Simulation summary

| Crystal | Symmetry | Case | Functional | Volume [Å³ per atom] | expt. |
|---|---|---|---|---|---|
| ordered Mg0.25Cd0.75S0.75Se0.25 | Pmmm | - | PET-MAD-S 1.6 (machine-learned potential) | 20.3 | - |
| PdPt2La3Mg3 | P-62m | biaxially strained by -1% in the (0001) plane | r2SCAN | 23.4 | - |
| MnO3Cl | Cmc2_1 | 2 GPa | HSE06+D3 | 16.3 | - |
| ZnAuSr2 | P2_1/m | biaxially strained by +0.75% in the (001) plane | PET-MAD-S 1.6 (machine-learned potential) | 30.4 | - |
| Ni2GeSe4 | Fd-3m | - | r2SCAN | 19.7 | - |
| GeS2 | P4_2/nmc | +2% uniaxial deformation along [001] | rVV10 | 23.0 | unstrained GeS2 (I-42d): volume = 22.88 Å³/atom (diffraction) |
| Zn2MoTi2Zr | Cmmm | -1.5% uniaxial deformation along [001] | PBEsol | 16.1 | - |
| ZnAu2Ba2 | C2/m | - | PBEsol | 28.7 | - |
| NiCu3Ru2W2 | Pmmm | - | MACE-MPA-0 (machine-learned potential) | 13.3 | - |
| ordered Ga0.75Al0.25P0.625Sb0.375 | R3m | biaxially strained by -0.8% in the (11-20) plane | PBEsol | 23.0 | - |
| SrCu3InTe4 | Ama2 | - | r2SCAN | 28.0 | - |
| Ag3Ir2Sc3 | P-62m | - | vdW-DF-cx | 17.9 | - |
| CoPuC2 | Amm2 | biaxially strained by +0.75% in the (001) plane | CHGNet 0.3.0 (machine-learned potential) | 12.3 | - |
| AgCrZr2 | P4/mmm | biaxially strained by +1% in the (001) plane | PBEsol | 18.0 | - |
| SiCoGe | Pnma | - | MACE-MPA-0 (machine-learned potential) | 14.4 | - |
| ordered Y3Sc0.5In0.5N4 | C2/m | - | SevenNet-0 (machine-learned potential) | 14.2 | - |